Calculated properties

When hexagonal WSiC2 (P6_3mc, no. 186) (-3% equibiaxial strain in (0001), other strain components zero) is calculated with DFT-PBE, the calculated energy gap is 0.0 eV. When tetragonal Sn2BiLiO6 (P4/mmm, no. 123) is calculated with HSE06@PBE, the calculated energy gap is 3.2 eV. Experimentally, Cd0.5Zn0.5S0.5Se0.5 (wurtzite, P63mc) has a band gap of 2.45 eV (film, 300 K, optical transmission). We ran HSE06@PBE on monoclinic ZnCdSSe (Cm, no. 8) (+3% (010) biaxial strain) and found that its calculated minimum direct energy gap is 1.536 eV. In experiments on Te (P3221), a = 4.457, c = 5.929 Å (hexagonal (A8), 293 K) and the density is 6.24 g/cm³ (hexagonal-rhombohedral, metallic). We ran DFT-PBEsol on trigonal tellurium and found that its a is 4.314 Å, its c is 5.962 Å, its density is 6.616 g/cc and its mean nearest-neighbor separation is 2.912 Å.